DFT results

DFT-PBEsol predicts that AlRuTi2 [P3m1, No. 156] has a bulk modulus of 142 GPa.
PET-OMat-S (machine-learned potential) gives Rh2AgNi [I4/mmm, No. 139] a bulk modulus of 173 GPa.
PET-OMAD-S (machine-learned potential) predicts that W3VN4 [P-6m2, No. 187] has a bulk modulus of 351 GPa.
SevenNet-0 (machine-learned potential) predicts that W2TiCN2 [P-6m2, No. 187] has a bulk modulus of 363 GPa.
DFT-PBEsol predicts that CdF2 [P42/mnm] has a bulk modulus of 85 GPa. Measurements on CdF2 (Fm-3m) find a bulk modulus of 106 GPa.
PET-OMAD-S (machine-learned potential) gives ZnAg2Mg [Fm-3m, No. 225] a bulk modulus of 86 GPa.
DFT (r2SCAN) predicts that Nb3WAl2C2 [P3m1] has a bulk modulus of 195 GPa.
DFT-PBEsol gives TiCuAg2 [P3m1, No. 156] a bulk modulus of 125 GPa.
PET-OMAD-S (machine-learned potential) gives roquesite (InCuS2) a bulk modulus of 73 GPa. Experiment gives InCuS2 (I-42d) a bulk modulus of 75 GPa.
PET-OMAD-S (machine-learned potential) gives HgZn3Te4 [P-43m, No. 215] a bulk modulus of 48 GPa.
DFT-PBEsol gives AuRh3Mg4 [Im-3m, No. 229] a bulk modulus of 122 GPa.
DFT-PBEsol gives tetragonal AuCsBr3 perovskite [I4/mmm, No. 139] a bulk modulus of 17 GPa.
PET-OMAD-S (machine-learned potential) gives Mg4Ba2Sb3As [Cm, No. 8] a bulk modulus of 39 GPa.
DFT-PBEsol gives rock-salt SrS [Fm-3m, No. 225] (+3% [001]/[110] shear strain) a bulk modulus of 53 GPa. Experiment gives unstrained SrS (Fm-3m) a bulk modulus of 58 GPa (powder).
DFT-PBEsol gives MgGeN2 [R3m, No. 160] a bulk modulus of 138 GPa.
DFT-PBEsol gives tetragonal rutile SnO2 ((001) plane strained biaxially by -0.8%) a bulk modulus of 201 GPa. Experimentally, unstrained SnO2 (rutile, P42/mnm) has a bulk modulus of 218 GPa (K' fixed at 7).
DFT (LDA) predicts that rock-salt LiCl [Fm-3m] has a bulk modulus of 41 GPa. Measurements on it find a bulk modulus of 29.8 GPa.
DFT-PBEsol gives Mg4Se3S [Pm-3m, No. 221] a bulk modulus of 68 GPa.
PET-OMAD-S (machine-learned potential) gives AlBaGe [P-6m2, No. 187] a bulk modulus of 45 GPa.
DFT-PBEsol gives TaTiRu2 [P4/mmm] a bulk modulus of 252 GPa.
DFT (LDA) gives RbBr [Fm-3m, No. 225] (using the RbI cell parameters) a bulk modulus of 6 GPa. In experiments on unstrained RbBr (rocksalt, Fm-3m), the bulk modulus is 13.23 GPa (298 K, isothermal, from compiled elastic constants).
DFT-PBE predicts that Cs3KI4 [Pm-3m] has a bulk modulus of 9 GPa.
PET-OMAD-S (machine-learned potential) predicts that alpha-MoB2 (under 10 GPa pressure) has a bulk modulus of 289 GPa. When MoB2 (P6/mmm) is measured, the bulk modulus is 317 GPa (powder, synchrotron XRD in a diamond anvil cell to 32.1 GPa).
DFT-PBEsol gives ScTi2B6 [R-3m] a bulk modulus of 242 GPa.
DFT-PBEsol predicts that AlCuHf2 [P4/mmm, No. 123] has a bulk modulus of 126 GPa.
DFT-PBEsol gives zinc-blende AlP (+1.2% [110]/[001] shear strain) a bulk modulus of 87 GPa. As measured, unstrained AlP (F-43m) has a bulk modulus of 95 GPa.
PET-OMAD-S (machine-learned potential) predicts that B3 ZnO has a bulk modulus of 143 GPa. When ZnO (P63mc) is measured, the bulk modulus is 139.4 GPa (adiabatic).
PBE+D3(BJ) gives beta-H2CdO2 a bulk modulus of 48 GPa. In experiments on it, the bulk modulus is 37.6 GPa (powder, 300 K, X-ray diffraction in a diamond anvil cell).
PET-OMat-S (machine-learned potential) gives AlRhRuW [P4mm, No. 99] a bulk modulus of 238 GPa.
PET-OMAD-S (machine-learned potential) gives cubic perovskite MgKF3 a bulk modulus of 72 GPa. Experimentally, it has a bulk modulus of 75.1 GPa (adiabatic).
DFT-PBEsol gives B1 RbI a bulk modulus of 11 GPa. As measured, it has a bulk modulus of 11 GPa (B1 (NaCl-type)).
DFT-PBEsol predicts that hexagonal close-packed Zr has a bulk modulus of 99 GPa. In experiments on it, the bulk modulus is 94.5 GPa (adiabatic, ultrasonics).